Formula, Symmetry, Case, Method, Remark, Work function [eV], expt.
FeB-type TiSi, Pnma, "(001) surface, 7.4 Å film", PBE, -, 3.8, -
WVSi₄, "Cmmm, orthorhombic", "(010) face, 11.7-Å-thick slab", PBEsol, -, 4.4, -
NiCoW₂, "Pmmm, orthorhombic", "(110) face, 6.4-Å-thick slab", AM05, -, 4.8, -
HfN, "P6₃/mmc, hexagonal", "(101̄0) face, 10.8-Å-thick slab", r2SCAN, -, 3.9, HfN (Fm-3m): work function = 3.7 eV
ZrTiSi4, Amm2, "(010) surface, 7.2 Å film", PBEsol, -, 4.2, -
Mo₂NbTi, "Imm2, orthorhombic", "(010) face, 6.6-Å-thick slab", PBEsol, -, 4.6, -
Re, "P6₃/mmc, hexagonal", "(0001) face, 11.2-Å-thick slab", WC, -, 5.2, "Re (hcp, P63/mmc): work function = 5.5 eV ((0001) face, highest reported value)"
TaC, F-43m, "(110) surface, 10.1 Å film", PBEsol, -, 4.1, "TaC (Fm-3m): work function = 3.7 eV (in vacuum, approximate)"
NiCoSi₄, "P4/mmm, tetragonal", "(101) face, 6.2-Å-thick slab", LDA, -, 5.2, -
B11 ZrAg, P4/nmm, "(001) surface, 19.6 Å film", rev-vdW-DF2, -, 4.2, -
fcc Au, -, "(110) face, 4.3-Å-thick slab", PBEsol+D3(BJ), -, 5.3, "work function = 5.37 eV (fcc, (110) face)"
Ag2In, R3m, "(11-20) surface, 9.1 Å film", revPBE+D3(BJ), -, 3.9, -
tetragonal PdF₂, -, "(001) face, 8.7-Å-thick slab", PBE, -, 5.5, -
ordered ZrSi₀.₅Ge₀.₅, "Pmn2₁, orthorhombic", "(100) face, 3.8-Å-thick slab", PBE, -, 3.9, -
alpha-GaAgO₂, -, "(101̄0) face, 5.2-Å-thick slab", PBEsol, doubtful, 5.4, -
TaHfSi, "Ima2, orthorhombic", "(010) face, 9.5-Å-thick slab", PBEsol, -, 3.5, -
Fe₂AsI, -, "Te_As center in a sheet, Te doping level: 25%", PBEsol, doubtful, 5.1, -
HfSeTe, P3m1, "sheet, 2 layers", PBE+D3(BJ), doubtful, 4.8, -
ZnPdMg₂, "P4/mmm, tetragonal", "(110) face, 4.5-Å-thick slab", PBEsol, -, 3.8, -
NaSn2As2, R-3m, "(11-20) surface, 8.1 Å film", r2SCAN, -, 4.6, -
Ti2Ag, I4/mmm, "(001) surface, 12.1 Å film", PBE, -, 3.9, -
NiPdGeSi, "Pmn2₁, orthorhombic", "(100) face, 3.4-Å-thick slab", PBE, -, 4.7, -
Al₂PdAg, "Fm3̄m, cubic", "(110) face, 11.1-Å-thick slab", r2SCAN, -, 4.7, -
rhombohedral Sb, "R3̄m, rhombohedral", "(0001) face, 11.1-Å-thick slab", LDA, -, 4.6, "Sb (rhombohedral, R-3m): work function = 4.55 eV"